DFT results

## ZnCuMg<sub>4</sub>, film, in (100) orientation,, approx. thickness 13 Å, In instead of the outermost Mg
DFT (LDA) results
near-Fermi-level density of states (DOS, window half-width ≈ 0.2 eV): 0.370 states/eV per atom

## CoYSb<sub>2</sub>(100) slab (space group P4/nmm), t<sub>film</sub> = 8.5 Å
v2-sregTM results
near-Fermi-level density of states (DOS, window half-width ≈ 0.2 eV): 0.522 states/eV per atom
spin polarisation near the Fermi level: 7.93 %
maximum local spin moment: 1.050 μ_B

## Cd2SnO4 (space group C2/m), neutral Cd-on-Sn antisite, 28-atom cell
DFT-PBEsol results
mean radial displacement of the defect's first coordination shell (positive outward): 0.141 angstrom
maximum host-atom displacement Δr<sub>max</sub>: 0.270 angstrom

## SrAgBi (space group R-3m), (11-20) surface, 5.0 Å film
BLYP results
remark: doubtful: it includes the strain energy of another functional's geometry
surface energy: 0.46 J/m²

## NbTa<sub>3</sub>Hf<sub>2</sub>C<sub>6</sub> (space group P-1), neutral tantalum-on-hafnium antisite (Ta<sub>Hf</sub>), supercell size: 24 atoms, reference: pure elements
DFT (LDA) results
remark: doubtful: it includes the strain energy of another functional's geometry
energy of formation: 1.06 eV

## AgPd<sub>3</sub>Ca<sub>2</sub> (space group P6<sub>3</sub>/mmc), neutral silver vacancy (V<sub>Ag</sub>), 36-atom simulation cell
DFT-PBEsol results
near-Fermi-level density of states (DOS, window half-width ≈ 0.4 eV): 0.412 states/eV per atom

## Mo<sub>2</sub>TaS<sub>3</sub>Se<sub>3</sub> (space group Cm), freestanding sheet, 2-layer slab
r²SCAN-L results
near-Fermi-level density of states (DOS, window half-width ≈ 0.2 eV): 0.360 states/eV per atom

## CrLiRb<sub>2</sub>I<sub>6</sub>(10-10) slab (space group P-3m1), t<sub>film</sub> = 6.8 Å
DFT-HSE06 results
average nearest-neighbor distance: 2.955 angstrom
extent of the slab's atomic coordinates along the surface normal: 4.347 angstrom
minimum distance between any two atoms: 2.752 angstrom

## LuLi4Ag (space group P6/mmm)
DFT-HSE06 results
calculated band gap: 0.00 eV

## Al<sub>5</sub>Ag<sub>7</sub>Y (space group C2)
optB88-vdW results
near-Fermi-level density of states (DOS, window half-width ≈ 0.4 eV): 0.297 states/eV per atom

## FeLa<sub>2</sub>LiO<sub>6</sub> (space group R-3), selenium substituting for iron (Se<sub>Fe</sub>), 1-in-4 replacement
N12 results
remark: not the ground state
net spin magnetisation per cell: 7.999 μ_B
maximum local spin moment: 2.002 μ_B

## In<sub>2</sub>Ga<sub>6</sub>AsPBi<sub>6</sub> (space group Imm2)
DFT-HSE06 results
calculated band gap: 0.00 eV

## BaMoO4 (space group P21/m), (001) surface, 22.4 Å film
DFT-r2SCAN results
CBM depth below vacuum: 1.52 eV

## HfTa<sub>3</sub>O<sub>8</sub> (space group Pmmm)
DFT-r2SCAN results
volume per atom: 12.0 Å³ per atom

## InZr<sub>2</sub>(001) slab (space group C2/m), t<sub>film</sub> = 20.7 Å
r²SCAN+rVV10 results
near-Fermi-level density of states (DOS, window half-width ≈ 0.2 eV): 0.835 states/eV per atom

## AgHfSc(001) slab (space group Pnma), t<sub>film</sub> = 12.1 Å
DFT-PBEsol results
surface energy: 2.20 J/m²

## ZnCsAs(010) slab (space group C2/m), t<sub>film</sub> = 6.3 Å
DFT-PBEsol results
surface energy: 0.46 J/m²

## NiLa<sub>5</sub>Te<sub>2</sub> (space group Pbam)
DFT-r2SCAN results
ΔH<sub>f</sub>: -0.98 eV/atom

## cinnabar-type HgSe (space group P3221), Ge substituting for Hg, 1 in 12
DFT-HSE06 results
calculated maximum gap around the Fermi energy: 0.923 eV
calculated energy gap between occupied and unoccupied states: 0.923 eV
experiment: undoped HgSe (F-43m): band gap 0.0 eV (zero-gap material)

## W<sub>3</sub>V<sub>8</sub>Hf (space group P3m1)
DFT-r2SCAN results
near-Fermi-level density of states (DOS, window half-width ≈ 0.4 eV): 0.643 states/eV per atom

## Sn<sub>2</sub>Ag<sub>2</sub>Mg<sub>2</sub>Sr (space group R-3m)
SCAN+rVV10 results
remark: doubtful: it includes the strain energy of another functional's geometry
ΔH<sub>f</sub>: -0.44 eV/atom

## FeCo<sub>2</sub>Si (space group Pm-3m)
PBEsol+SOC results
magnetization M: 1.24 μB/atom
experiment: FeCo2Si (L2_1 Heusler, Fm-3m): saturation moment per atom 1.492 μB (5 K, SQUID magnetometry)

## ScZr4N5 (space group I4/m), (110) surface, 15.2 Å film
DFT-r2SCAN results
work function: 2.18 eV

## AlGaPd<sub>6</sub>Ba<sub>2</sub>(11-20) slab (space group R-3), t<sub>film</sub> = 13.3 Å
DFT-HSE06 results
near-Fermi-level density of states (DOS, window half-width ≈ 0.2 eV): 0.311 states/eV per atom

## scheelite-type zirconium silicate, magnesium substituting for zirconium (Mg<sub>Zr</sub>), 1-in-8 replacement
DFT-PBEsol results
calculated maximum gap around the Fermi energy: 4.101 eV
calculated energy gap between occupied and unoccupied states: 0.000 eV
experiment: undoped ZrSiO4 (I41/amd): band gap 7.1 eV (estimate from synchrotron-excited luminescence spectra)

## Zr4RuRh (space group P4/mmm), (110) surface, 4.6 Å film
DFT-PBEsol results
near-Fermi-level density of states (DOS, window half-width ≈ 0.2 eV): 1.246 states/eV per atom

## Cu<sub>2</sub>Pt<sub>3</sub>Mo(110) slab (space group P4/mmm), t<sub>film</sub> = 11.7 Å
HISS results
near-Fermi-level density of states (DOS, window half-width ≈ 0.2 eV): 0.553 states/eV per atom

## RbHgF2Br (space group P21/m), (110) surface, 7.8 Å film
DFT-HSE06 results
remark: doubtful: it includes the strain energy of another functional's geometry
surface energy: 0.09 J/m²

## Ti<sub>3</sub>Se<sub>4</sub> (space group P6<sub>3</sub>/m), carbon substituting for selenium (C<sub>Se</sub>) (6-fold site), 1-in-16 replacement
DFT-r2SCAN results
remark: doubtful: the average over energy may be far from the value at the Fermi level itself, and can even change the other way
near-Fermi-level density of states (DOS, window half-width ≈ 0.4 eV): 0.600 states/eV per atom

## Ti (space group P6/mmm), Ge substituting for Ti (14-fold site), 1 in 36
SOGGA11 results
near-Fermi-level density of states (DOS, window half-width ≈ 0.4 eV): 1.156 states/eV per atom

## Au<sub>3</sub>Pd<sub>4</sub>, film, in (001) orientation,, thickness ≈ 10 Å, indexed as {110} in the underlying cubic cell, Pt substituted for the outermost Pd
DFT-HSE06 results
calculated band gap: 0.00 eV

## Pd<sub>2</sub>SrSi<sub>2</sub>(100) slab (space group I4/mmm), t<sub>film</sub> = 8.5 Å
DFT-HSE06 results
near-Fermi-level density of states (DOS, window half-width ≈ 0.2 eV): 0.472 states/eV per atom